DFT results

| Compound | Space group | System | experimental value | Method | Remark | Result |
|---|---|---|---|---|---|---|
| Al4As2PSb | Cm, no. 8 | - | - | WC | doubtful: it includes the strain energy of another functional's geometry | formation energy referenced to the Cm phases of Al4As3Sb and Al4P3Sb 5.449 meV per atom |
| Ni2HfTiO6 | R3, no. 146 | Fe on the Ni site (FeNi) (site 1 of 2), 1 of 8 replaced | - | PBEsol | doubtful | total spin magnetic moment of the cell 14 μB; maximum spin magnetic moment on a single atom 1.509 μB |
| Cr2Br5Cl | - | 2D form | - | PBEsol | - | formation enthalpy -0.96 eV atom⁻¹ |
| In2GaP2Bi | P3m1, no. 156 | Ge on the Bi site (GeBi), 1 of 4 replaced | - | LAK | - | density of states N(E) averaged over approximately EF ± 0.4 eV 0.098 states/eV per atom |
| Ta2As3P | Cm | (010) surface, 10.0 Å film | - | PBE | - | theoretical bandgap 0.00 eV |
| Ga3PAs2 | Imm2 | (100) surface, 5.9 Å film | - | r2SCAN | - | E_surf 0.82 J/m² |
| PtNiSi2 | Pmc2_1, no. 26 | (010) slab, d_slab = 17.4 Å | - | LDA | - | density of states N(E) averaged over approximately EF ± 0.2 eV 0.418 states/eV per atom |
| alpha-tin | Fd-3m, no. 227 | (110) slab, hydrogen-terminated film, 4.7 Å thick | - | PBE | - | electron affinity 3.72 eV |
| Ge2AlSi13 | P1, no. 1 | closely spaced impurity pair | - | MACE-MPA-0 (machine-learned potential) | - | energy of the pair relative to the two isolated defects 0.021 eV |
| InGa3Se4 | P3m1, no. 156 | Bi on the Se site (BiSe) (site 4 of 4), 1 of 16 replaced | - | HSE06 | doubtful | total spin magnetic moment of the cell 0.500 μB; maximum spin magnetic moment on a single atom 0.222 μB |
| ScNbSi2 | Pmn2_1, no. 31 | (100) slab, d_slab = 5.5 Å | - | PBEsol | - | electron work function 3.91 eV |
| Mo2PAs3 | Cm, no. 8 | - | - | PBE | - | density of states N(E) averaged over approximately EF ± 0.4 eV 0.345 states/eV per atom |
| wurtzite ZnTe | P63mc | - | ZnTe (P63mc): band gap 2.3 eV (nanostructure, micro-photoluminescence of single nanowires at room temperature) | GLLB-SC | - | theoretical minimum direct energy gap 2.176 eV |
| willemite-II silicon nitride | I-43d, no. 220 | neutral Si vacancy (VSi), in the silicon-rich limit, using a cell of 28 atoms | - | PET-OMat-S (machine-learned potential) | - | E_f 10.09 eV |
| PtSeTe | P3m1, no. 156 | neutral Pt on the Se site (PtSe), 27 atoms/cell | - | PBE | - | density of states N(E) averaged over approximately EF ± 0.4 eV 0.297 states/eV per atom |
| AlTaO4 | P2/c | neutral Ta-on-Al antisite, 24-atom cell, from the pure elements | - | PBEsol | - | E_f 3.16 eV |
| AlScGaN3 | I4mm, no. 107 | (110) slab, d_slab = 8.6 Å | - | HSE03 | - | theoretical bandgap 2.47 eV |
| W3SeS5 | - | 2D form | - | PBEsol | - | mean nearest-neighbour (NN) spacing 2.412 Å; thickness t measured between outermost atomic centres 3.296 Å; lattice constant a 5.481 Å; average bond length from W to its 6 closest atoms 2.420 Å |
| ZrTaC2 | R-3m, no. 166 | neutral Ta vacancy (VTa), 28 atoms/cell | - | r2SCAN | - | density of states N(E) averaged over approximately EF ± 0.4 eV 0.221 states/eV per atom |
| La4CuNiO8 | Cmmm, no. 65 | - | - | PET-OMat-S (machine-learned potential) | - | formation energy referenced to the I4/mmm phases of La2CuO4 and La2NiO4 10.39 meV per atom |
| BiSbSe3 | - | Ti on the Bi site (TiBi) in a sheet, 1 of 4 replaced | - | HSE06 | doubtful: the run may have ended in a false, metastable or unconverged electronic or spin state | valence band maximum below the vacuum level 5.50 eV |
| Sn2PtS3Se3 | Cm, no. 8 | 2D form, 1 layer thick | - | r2SCAN | - | electron effective mass 1.00 mₑ |
| WGeSi | I4mm, no. 107 | (110) slab, d_slab = 11.6 Å | - | r2SCAN | - | electron work function 4.33 eV |
| SnSiO4 | C222_1, no. 20 | - | - | LDA | doubtful: it includes the strain energy of another functional's geometry | formation enthalpy -2.20 eV atom⁻¹ |
| C (carbon) | Fd-3m, no. 227 | (110) slab, hydrogen-terminated film, 15.1 Å thick | bulk C (diamond, Fd-3m): band gap 5.3 eV (300 K) | PBE+D3(BJ) | doubtful | theoretical bandgap 3.79 eV |
| W4Re | C2/m, no. 12 | - | - | PBE | - | volume 15.9 Å³/atom |
| VBr3 | R-3 | sheet, 1 layer | - | HSE06 | - | maximum spin magnetic moment on a single atom 1.942 μB |
| HgZn2SeTe2 | P3m1, no. 156 | - | - | PBEsol | doubtful | Hill-averaged shear modulus GH 16.07 GPa; VRH Young's modulus 43.52 GPa; C11 69.89 GPa; C12 42.49 GPa; C13 33.12 GPa; C33 91.47 GPa |
| epsilon-tantalum nitride | P-62m, no. 189 | (10-10) slab, d_slab = 12.0 Å | TaN (phase not stated): work function 4.3 eV (film, approximate, gate metal) | PBEsol | - | electron work function 4.45 eV |
| K (potassium) | Fm-3m, no. 225 | neutral O interstitial (O_{i}), 27 atoms/cell | - | PBEsol | - | density of states N(E) averaged over approximately EF ± 0.4 eV 0.690 states/eV per atom |
| TaMoN2 | P-3m1, no. 164 | (10-10) slab, d_slab = 7.5 Å | - | PBE | - | density of states N(E) averaged over approximately EF ± 0.2 eV 0.430 states/eV per atom |
| Mo2SeTe3 | Pmn2_1, no. 31 | 2D form, 2-layer | - | r2SCAN+rVV10 | - | theoretical minimum direct energy gap 0.963 eV |